Simulation summary

crystal  space group  system  method  remark  highest phonon wavenumber at q = 0 (without LO–TO splitting) [cm^-1]  measured
zinc germanium nitride  R3m  -  PBE+D3(BJ)  without LO-TO splitting  739  ZnGeN2 (Pna21): highest zone-centre phonon 785.9 cm⁻¹ (single crystal, polarized micro-Raman)
HfMn3Fe3Ge6  P2  -  PET-OMat-S (machine-learned potential)  without LO-TO splitting  336  -
ScInO₃  R3c  -  MACE-MPA-0 (machine-learned potential)  without LO-TO splitting  606  -
PbHgTe₂  P3m1  -  PBE+D3  without LO-TO splitting  137  -
B2 AuMg  Pm-3m  +3.6% uniaxial strain along [001]  SCAN  without LO-TO splitting  216  -
NiPd  P-6m2  -  PBEsol  without LO-TO splitting  262  -
W₂In₂BC  Amm2  -  PET-MAD-S 1.6 (machine-learned potential)  without LO-TO splitting  637  -
boron carbide (B₁₃C₂)  -  -  PBE  without LO-TO splitting  1540  -
nitratine (NaNO3)  R-3c  at 6 GPa  LDA  without LO-TO splitting  1473  NaNO3 (R-3c): highest zone-centre phonon 1384 cm⁻¹ (powder, film, micro-Raman)
Ir₂TlSi₂  P-3m1  -  PET-OMat-S (machine-learned potential)  without LO-TO splitting  387  -
SiGe  P-6m2  under uniaxial strain of +0.8% in the [11-20] direction  PET-OMat-S (machine-learned potential)  without LO-TO splitting  472  Si0.5Ge0.5 (diamond-type random alloy, Fd-3m): highest zone-centre phonon 490 cm⁻¹ (film, 300 K, Raman scattering)
MgSnS3  P1  -  MACE-MPA-0 (machine-learned potential)  without LO-TO splitting  355  -
Ga₃AlN₂Sb₂  Pmm2  -  PET-OMAD-S (machine-learned potential)  without LO-TO splitting  698  -
CsKAgSbCl6  P42/mmc  -  PET-OMat-S (machine-learned potential)  without LO-TO splitting  257  -
TiHfSi  P6₃/mmc  ε_biax = +2.4% in the (0001) plane, all other strains zero  PBEsol  without LO-TO splitting  310  -
ScInN₂  R-3m  under uniaxial strain of -1.5% in the [0001] direction  r2SCAN  without LO-TO splitting  606  -